r²SCAN run on ordered Hf0.5Zr0.5 (P-6m2, No. 187) (remark: without LO-TO splitting) finished: top zone-centre optical mode = 121 cm-1
PBE0 run on Ni3SeO6 (R3, No. 146), on the lattice of Ni3TeO6 finished: highest spin moment of any atom = 1.705 Bohr magnetons
PET-OMAD-S (machine-learned potential) run on Mg4NAsCl2 (I-4m2, No. 119) finished: mean atomic volume = 17.6 Å^3/atom
GFN1-xTB (tight binding) run on InGa2Al3P6 (Cm, No. 8) finished: lowest optical phonon frequency at Γ (imaginary shown as negative) = 66.85 cm-1
DFT-LDA run on Cr4TiVC4 (C2/m, No. 12), on the lattice of Cr4HfVC4 finished: near-Fermi-level density of states (DOS, window half-width ≈ 0.2 eV) = 1.056 states/eV per atom, highest spin moment of any atom = 0.002 Bohr magnetons
PET-OMat-S (machine-learned potential) run on CaBi2Pb (P4/mmm, No. 123) (remark: without LO-TO splitting) finished: top zone-centre optical mode = 133 cm-1
PET-OMat-S (machine-learned potential) run on KNaLi2Se2 (P4mm) finished: lowest optical phonon frequency at Γ (imaginary shown as negative) = 76.27 cm-1
PET-MAD-S 1.6 (machine-learned potential) run on Zr2TaC3 (I4/mmm, No. 139) finished: mean atomic volume = 12.4 Å^3/atom
WC run on ordered SrZr0.5Ti0.5O3 (I4/m, No. 87) finished: mean atomic volume = 12.7 Å^3/atom
r2SCAN+D4 run on LuZn3PAs2 (P-6m2), +1% uniaxial strain along [0001] finished: theoretical E_gap = 1.20 eV
GGA-PBEsol run on Au2CuSn (P-6m2, No. 187) finished: ΔHf = 0.04 eV per atom
rev-vdW-DF2 run on WZrSe3Te (P3m1) finished: theoretical density = 7.400 g/cm^3, average nearest-neighbour interatomic distance = 2.660 Å, lattice constant a = 3.550 Å, unit-cell edge length c = 13.15 Å, mean distance between the zirconium site and the 6 closest atoms = 2.682 Å
HSE run on InYAl2N4 (P3m1) finished: theoretical minimum direct band gap = 2.470 eV
PBEsol0 run on ordered Hf0.5Ti0.5GeO4 (Cm, No. 8) finished: theoretical E_gap = 5.21 eV
PET-OMat-S (machine-learned potential) run on ordered Si0.5Ge2.5P4 (Pm, No. 6) (remark: without LO-TO splitting) finished: top zone-centre optical mode = 484 cm-1
PW91 run on Y3In4N7 (C2/m, No. 12) finished: me* = 0.16 m₀
vdW-DF-cx run on CaSn3O4, 2D slab, on the lattice of PbSn3O4 (remark: doubtful) finished: EA = 2.92 eV
PET-OMat-S (machine-learned potential) run on ZrTaSi2 (P21/m, No. 11) finished: incompressibility = 167 GPa
HSE06@PBE run on ordered Mg0.5Zn0.5O (Pmn21, No. 31), -3% uniaxial strain along [010], other dimensions held finished: theoretical minimum direct band gap = 3.648 eV; vs experimental value: Mg0.5Zn0.5O (alloy, P63mc): band gap 4.5 eV (film)
DFT-LDA run on ordered Al0.5Ga0.5P0.25As0.75 (Pm, No. 6) finished: mean atomic volume = 21.8 Å^3/atom
rev-vdW-DF2 run on NiAsSe3 (C2/m, No. 12), -1.2% biaxial strain in the (001) plane finished: lattice constant a = 6.487 Å, unit-cell parameter b = 10.93 Å, unit-cell edge length c = 6.250 Å, theoretical density = 5.894 g/cm^3, average nearest-neighbour interatomic distance = 2.440 Å, d_min(As–first shell) = 2.568 Å
GGA-PBE run on ScZnSi (P-6m2, No. 187) finished: incompressibility = 90 GPa
r²SCAN run on ThAu (Cmcm, No. 63), +3% biaxial strain in the (001) plane finished: distance from Au to its farthest first-shell neighbor = 3.392 Å, out-of-plane strain ε⊥ for the (001) orientation = -3.743 %
GGA-PBE run on Si2GeO6 (C222, No. 21), -1% biaxial strain in the (001) plane finished: me* = 0.54 m₀
GGA-PBE run on HfSi3C4 (P3m1, No. 156) (remark: doubtful) finished: hole effective mass (harmonic mean over directions) = 0.686 m₀
DFT-LDA run on rock-salt tin antimonide (Fm-3m, No. 225), +1% uniaxial strain along [001] (remark: without LO-TO splitting) finished: top zone-centre optical mode = 92 cm-1
DFT-LDA run on GaAl5Sb6 (Pm, No. 6), +2.25% shear strain between [010] and [100] finished: theoretical E_gap = 0.74 eV
GGA-PBE run on Cd2ZnS3 (P3m1), on the lattice of Cd2ZnSe3 finished: Hill shear modulus = 19.21 GPa, Young's modulus (Voigt–Reuss–Hill average) = 47.16 GPa, single-crystal elastic constant C11 = 54.67 GPa, single-crystal elastic constant C12 = 18.03 GPa, single-crystal elastic constant C13 = 11.61 GPa
DFT-LDA run on Cu7GeO8 (Cm, No. 8) finished: theoretical E_gap = 0.00 eV
r²SCAN run on Ti3Cu3Ga2B (Amm2) finished: near-Fermi-level density of states (DOS, window half-width ≈ 0.2 eV) = 0.647 states/eV per atom
mBJ run on ordered In0.5Al0.5Sb (P-4m2, No. 115), -1% uniaxial strain along [100] finished: theoretical E_gap = 1.13 eV
r²SCAN run on LuLaTe6, 2D slab finished: theoretical E_gap = 0.00 eV